## Cd2Zn2S3Te in P3m1
DFT-PBE results
energy of formation: -0.57 eV per atom

## SnNiRhMn in F-43m, no. 216, at 20 GPa
DFT (r2SCAN) results
density of states within about 0.2 eV of the Fermi level: 0.629 states/eV per atom
mean Fermi velocity: 4.715 10⁵ m/s
spin polarisation near the Fermi level: -39.67 %
largest spin moment on one atom: 3.774 μB

## FeCrN2 in P-4m2, no. 115
PET-OMat-S (machine-learned potential) results
energy of formation: -0.35 eV per atom

## Ruddlesden-Popper Sr3Mo2O7 in I4/mmm
DFT (r2SCAN) results
density of states within about 0.4 eV of the Fermi level: 0.356 states/eV per atom

## TiSc3N4 in Pm-3m, no. 221, +0.75% biaxial strain in the (110) plane
PET-OMAD-S (machine-learned potential) results
volume: 10.7 Å³ per atom

## cubic SrTiO3 in Pm-3m
vdW-DF-cx results
lowest optical phonon at the zone centre (negative if imaginary): 56.63 cm⁻¹

## Ru2NiPt in C2/m, no. 12
DFT-PBEsol results
mean distance from the Ru site to its 12 nearest neighbours: 2.646 Å

## AlInN2 in P3m1, no. 156, +1% biaxial strain in the (11-20) plane
DFT-PBEsol results
volume: 13.1 Å³ per atom

## rock salt MgO
CHGNet 0.3.0 (machine-learned potential) results
volume: 9.6 Å³ per atom
measured: volume 9.34 Å³/atom (diffraction)

## marcasite FeTe2 in Pnnm, +2% uniaxial strain along [010]
PET-OMat-S (machine-learned potential) results
remark: without LO-TO splitting
top optical phonon: 254 cm⁻¹

## PdPtSi2 in P2_1/m, no. 11, -2% biaxial strain in the (010) plane
DFT-PBE results
density of states within about 0.2 eV of the Fermi level: 0.212 states/eV per atom

## BiPd2SrP in I4mm, no. 107
DFT (r2SCAN) results
lattice constant a: 4.465 Å
lattice constant c: 11.00 Å
density: 8.188 g/cm³
mean distance to the nearest neighbour: 2.674 Å